Simulation summary

When La4Ti3O12 (space group R-3) (at 3 GPa) is calculated with hybrid DFT (HSE06), the computed band gap is 4.62 eV. When La4Ti3O12 (R-3) at ambient pressure is measured, the band gap is 3.95 eV (powder, diffuse reflectance onset).
When the lithium calcium lutetium fluoride LiCaLuF6 (space group P3, No. 143) is calculated with DFT (PBEsol), the volume is 11.1 Å³/atom.
When Pb5ZnSe6 (space group C2/m) (+2% uniaxial strain along [001]) is calculated with evGW0@PBEsol, the computed band gap is 0.79 eV.
When UAuP2 (space group I4/mmm) is calculated with DFT (r2SCAN) (remark: doubtful), the net moment is 0.38 μB/atom.
We ran DFT (r2SCAN) on the gallium aluminum phosphide GaAlP2 (space group Cm, No. 8) and found that its volume is 20.4 Å³/atom.
When orthorhombic AgCNS is calculated with hybrid DFT (HSE06), the computed band gap is 3.47 eV. Measurements on AgCNS (C2/c) find a band gap of 3.4 eV (powder, nanostructure, diffuse reflectance).
We ran DFT (r2SCAN) on the sodium aluminum hydride Na2AlH5 (space group P4/mmm, No. 123) ((110) biaxial strain, ε∥ = +3.6%, ε⊥ = 0) and found that its onset of strong absorption (10 per μm) is 5.102 eV, its reflectance at 589 nm is 7.448 %, its refractive index at 589 nm is 1.751, its extinction coefficient at 589 nm is 0.000, its refractive index at 193 nm is 2.563 and its extinction coefficient at 193 nm is 0.873.
We ran PBEsol+DMFT on Mn5Ga2C3 (space group R-3m) and found that its computed band gap is 0.00 eV.